Li12Al3Si4 (I-43d): calculated and measured properties

Volume
- lab: 15.76 Å³/atom (diffraction)
- calculated, DFT-PBEsol: 14.91 Å³/atom
- calculated, DFT (r2SCAN): 15.19 Å³/atom